DFT results

When VO2 (P21/c) is measured, the formation enthalpy is -715.94 kJ/mol (298 K).
Task: estimate the DFT-r2SCAN result for VO2(M1) (P21/c).
Answer: formation energy -2.62 eV per atom

As measured, CsCdCl3 (P63/mmc) has a formation enthalpy of -873 kJ/mol (6-layer polytype, powder, 298.1 K, solution calorimetry).
Q: What does r2SCAN+rVV10 give for hexagonal caesium cadmium chloride?
A: The formation energy is -1.86 eV per atom.

Q: What does DFT-HSE06 give for Li10BaLa4Al4SiO20 (I-42m, tetragonal)?
A: The formation energy is -2.82 eV per atom.

Task: estimate the DFT-r2SCAN result for yttrium hafnium nitride (Y10HfN12) (I4/mmm, tetragonal).
Answer: formation energy -1.86 eV per atom

Q: What does DFT-HSE06 give for LiPb3SiSe4Br3 (P-3)?
A: The formation energy is -0.85 eV per atom.

Task: estimate the DFT-r2SCAN result for Cd2InGaGe2N6 (Pna21, orthorhombic).
Answer: formation energy -0.19 eV per atom

Task: estimate the r2SCAN+rVV10 result for potassium calcium antimonide (KCaSb) (F-43m, cubic).
Answer: formation energy -0.83 eV per atom

Q: What does r2SCAN+U give for La16Ni7GaO24F16 (P-1, triclinic)?
A: The formation energy is -3.37 eV per atom.

Q: What does r2SCAN+rVV10 give for GeSi19C20 (Pm, monoclinic)?
A: The formation energy is -0.28 eV per atom.

Q: What does r2SCAN+D4 give for ZrBiPo2 (I4/mcm, tetragonal) (nonmagnetic calculation)?
A: The formation energy is -0.34 eV per atom.

Task: estimate the DFT-r2SCAN result for silver vanadium oxide (Ag5V2O8) (P-4, tetragonal).
Answer: formation energy -1.27 eV per atom

Q: What does DFT-r2SCAN give for the Ta-Ni-Rh compound TaNiRh (I4mm, tetragonal)?
A: The formation energy is -0.43 eV per atom.

Q: What does DFT-r2SCAN give for Ca3Si2B15 (Cmmm)?
A: The formation energy is -0.42 eV per atom.

Task: estimate the DFT-r2SCAN result for nickel platinum boride (Ni8Pt8B) (Amm2, orthorhombic).
Answer: formation energy -0.14 eV per atom

Q: What does DFT-HSE06 give for GaSiAsTe2 (Cc, monoclinic)?
A: The formation energy is -0.18 eV per atom.

Q: What does DFT-r2SCAN give for gadolinium ruthenium rhodium germanide (GdRu15RhGe15) (R3, rhombohedral)?
A: The formation energy is -0.25 eV per atom.